DFT results

Formula; Space group; Functional; Result; expt.
Al1 Mg3 Sc4; P4/mmm, no. 123; PBEsol; "C33 68.88 GPa; C44 67.48 GPa; isotropic Poisson ratio (VRH) 0.262; polycrystalline longitudinal sound velocity 6.136 km/s; polycrystalline shear wave velocity 3.485 km/s; ΘD (elastic) 414.3 K"; -
Cs1 K1 Se1 Te1; P3m1, no. 156; PBEsol; "C33 14.72 GPa; C44 8.29 GPa; isotropic Poisson ratio (VRH) 0.300; polycrystalline longitudinal sound velocity 2.430 km/s; polycrystalline shear wave velocity 1.298 km/s; ΘD (elastic) 124.2 K"; -
Al3 Ge2 La3 Rh1; P-62m, no. 189; PBEsol; "C33 163.3 GPa; C44 76.20 GPa; isotropic Poisson ratio (VRH) 0.253; polycrystalline longitudinal sound velocity 4.852 km/s; polycrystalline shear wave velocity 2.792 km/s; ΘD (elastic) 330.7 K"; -
Fe6 Mg1 P4; P-6m2, no. 187; HSE06; "C33 405.1 GPa; C44 161.5 GPa; isotropic Poisson ratio (VRH) 0.231"; -
Ag1 Mg2 Y3; P4/mmm, no. 123; PBEsol; "C33 61.52 GPa; C44 34.63 GPa; isotropic Poisson ratio (VRH) 0.293; polycrystalline longitudinal sound velocity 4.246 km/s; polycrystalline shear wave velocity 2.298 km/s; ΘD (elastic) 260.4 K"; -
Mg5 Ta4; I4/mmm, no. 139; PBEsol; "C33 141.6 GPa; C44 79.95 GPa; ω_max(Γ) of the simulation cell 284.2 cm⁻¹; isotropic Poisson ratio (VRH) 0.243; polycrystalline longitudinal sound velocity 4.320 km/s; polycrystalline shear wave velocity 2.517 km/s"; -
Cu3 Ta4; P6/mmm, no. 191; PBEsol; "C33 407.3 GPa; C44 77.08 GPa; isotropic Poisson ratio (VRH) 0.302; polycrystalline longitudinal sound velocity 4.746 km/s; polycrystalline shear wave velocity 2.526 km/s; ΘD (elastic) 341.7 K"; -
Ca2 Pd1; P-62m, no. 189; PBEsol; "C33 54.00 GPa; C44 27.24 GPa; isotropic Poisson ratio (VRH) 0.314; polycrystalline longitudinal sound velocity 4.053 km/s; polycrystalline shear wave velocity 2.112 km/s; ΘD (elastic) 237.7 K"; -
As1 Sc1 Sr1; I4/mmm, no. 139; PBEsol; "C33 92.52 GPa; C44 28.78 GPa; isotropic Poisson ratio (VRH) 0.246; polycrystalline longitudinal sound velocity 4.551 km/s; polycrystalline shear wave velocity 2.640 km/s; ΘD (elastic) 297.0 K"; -
Co3Sn4; R-3m; PBEsol; "C33 172.4 GPa; C44 89.28 GPa; isotropic Poisson ratio (VRH) 0.305; polycrystalline longitudinal sound velocity 4.738 km/s; polycrystalline shear wave velocity 2.509 km/s; ΘD (elastic) 321.0 K"; -
In1 La1 Mg2 Si1; I4mm, no. 107; PBEsol; "C33 83.11 GPa; C44 36.84 GPa; isotropic Poisson ratio (VRH) 0.281; polycrystalline longitudinal sound velocity 4.636 km/s; polycrystalline shear wave velocity 2.557 km/s; ΘD (elastic) 296.8 K"; -
Mg1 Pd2 Pt5; I4/mmm, no. 139; PBEsol; "C33 318.7 GPa; C44 109.2 GPa; isotropic Poisson ratio (VRH) 0.326; polycrystalline longitudinal sound velocity 4.537 km/s; polycrystalline shear wave velocity 2.304 km/s; ΘD (elastic) 312.9 K"; -
Al1 Ir1 Ta1; P-62m, no. 189; PBEsol; "C33 381.9 GPa; C44 108.5 GPa; isotropic Poisson ratio (VRH) 0.305; polycrystalline longitudinal sound velocity 5.107 km/s; polycrystalline shear wave velocity 2.707 km/s; ΘD (elastic) 362.5 K"; -
B4 Sc1 V1; P6/mmm, no. 191; PBEsol; "C33 440.2 GPa; C44 247.9 GPa; isotropic Poisson ratio (VRH) 0.122; polycrystalline longitudinal sound velocity 11.33 km/s; polycrystalline shear wave velocity 7.436 km/s; ΘD (elastic) 1183 K"; -
Ge13 Si1; R3, no. 146; GFN1-xTB (tight binding); "C33 118.8 GPa; C44 29.37 GPa; isotropic Poisson ratio (VRH) 0.295; theoretical Vickers hardness (Hv, empirical model) 4.872 GPa"; -
Ag1 Hf1 Zr4; P4/mmm, no. 123; PBEsol; "C33 141.7 GPa; C44 57.30 GPa; isotropic Poisson ratio (VRH) 0.338; polycrystalline longitudinal sound velocity 4.266 km/s; polycrystalline shear wave velocity 2.109 km/s; ΘD (elastic) 254.9 K"; -
CoCuIn3; P3m1; PBEsol; "C33 208.9 GPa; C44 51.32 GPa; isotropic Poisson ratio (VRH) 0.294; polycrystalline longitudinal sound velocity 4.381 km/s; polycrystalline shear wave velocity 2.365 km/s; ΘD (elastic) 301.1 K"; -
Hf1 Pt8; I4/mmm, no. 139; PBEsol; "C33 361.3 GPa; C44 121.8 GPa; isotropic Poisson ratio (VRH) 0.340; polycrystalline longitudinal sound velocity 4.381 km/s; polycrystalline shear wave velocity 2.157 km/s; ΘD (elastic) 290.0 K"; -
La2Al2Se; R-3m; PBEsol; "C33 85.11 GPa; C44 57.41 GPa; isotropic Poisson ratio (VRH) 0.230; polycrystalline longitudinal sound velocity 4.949 km/s; polycrystalline shear wave velocity 2.932 km/s; ΘD (elastic) 327.2 K"; -
Ag1 Ga1 Sc1; P-6m2, no. 187; HSE12s; "C33 124.7 GPa; C44 46.17 GPa; isotropic Poisson ratio (VRH) 0.254"; -
Cu3 Pt4 W1; I4/mmm, no. 139; PBEsol; "C33 308.5 GPa; C44 113.9 GPa; isotropic Poisson ratio (VRH) 0.330; polycrystalline longitudinal sound velocity 4.572 km/s; polycrystalline shear wave velocity 2.306 km/s; ΘD (elastic) 320.9 K"; -
Mg7 Sn1; I4/mmm, no. 139; PBEsol; "C33 73.64 GPa; C44 22.11 GPa; isotropic Poisson ratio (VRH) 0.261; polycrystalline longitudinal sound velocity 5.165 km/s; polycrystalline shear wave velocity 2.938 km/s; ΘD (elastic) 344.8 K"; -
Al2 S2 Se1; I41md, no. 109; r²SCAN; "C33 56.23 GPa; C44 24.45 GPa; isotropic Poisson ratio (VRH) 0.219; polycrystalline longitudinal sound velocity 4.868 km/s; polycrystalline shear wave velocity 2.921 km/s; ΘD (elastic) 331.4 K"; -
Ag1 Bi1 Sn1; I4mm, no. 107; PBEsol; "C33 68.59 GPa; C44 11.57 GPa; isotropic Poisson ratio (VRH) 0.419; polycrystalline longitudinal sound velocity 2.795 km/s; polycrystalline shear wave velocity 1.044 km/s; ΘD (elastic) 121.7 K"; -
WPd7; I4/mmm; PBEsol; "C33 293.9 GPa; C44 108.1 GPa; isotropic Poisson ratio (VRH) 0.326"; -
Ir4CuGa3; I4/mmm; PBEsol; "C33 357.4 GPa; C44 117.2 GPa; isotropic Poisson ratio (VRH) 0.326; polycrystalline longitudinal sound velocity 4.901 km/s; polycrystalline shear wave velocity 2.491 km/s; ΘD (elastic) 349.6 K"; -
Zr2V3Al; R-3m; PBEsol; "C33 233.2 GPa; C44 49.10 GPa; isotropic Poisson ratio (VRH) 0.363"; -
CuO; P42/mmc; PBEsol; "C33 371.7 GPa; C44 10.55 GPa; isotropic Poisson ratio (VRH) 0.430; polycrystalline longitudinal sound velocity 5.636 km/s; polycrystalline shear wave velocity 1.976 km/s; ΘD (elastic) 303.8 K"; CuO (C2/c): Poisson's ratio = 0.31 (polycrystal, measured elastic data extrapolated to full density), Debye temperature = 390 K (calorimetric, low-temperature heat capacity)
Ag1 Ca1 Cu4; I-4m2, no. 119; r²SCAN; "C33 137.9 GPa; C44 33.16 GPa; isotropic Poisson ratio (VRH) 0.355; polycrystalline longitudinal sound velocity 4.380 km/s; polycrystalline shear wave velocity 2.074 km/s; ΘD (elastic) 281.9 K"; -
MgRh2; P63/mmc; PBEsol; "C33 287.3 GPa; C44 35.01 GPa; isotropic Poisson ratio (VRH) 0.346; polycrystalline longitudinal sound velocity 5.532 km/s; polycrystalline shear wave velocity 2.685 km/s; ΘD (elastic) 360.1 K"; -
IrAlF6; R-3; PBEsol; "C33 109.1 GPa; C44 73.41 GPa; isotropic Poisson ratio (VRH) 0.167; polycrystalline longitudinal sound velocity 4.090 km/s; polycrystalline shear wave velocity 2.587 km/s; ΘD (elastic) 376.1 K"; -
Be1 Cd1 Hg1 Te4 Zn1; I-4, no. 82; PBEsol; "C33 63.49 GPa; C44 27.99 GPa; ω_max(Γ) of the simulation cell 438.7 cm⁻¹; enthalpy of mixing ΔH_mix from the I-4 end members CdZn2HgTe4 and CdBe2HgTe4 1.808 meV per atom; isotropic Poisson ratio (VRH) 0.309; polycrystalline longitudinal sound velocity 3.451 km/s"; -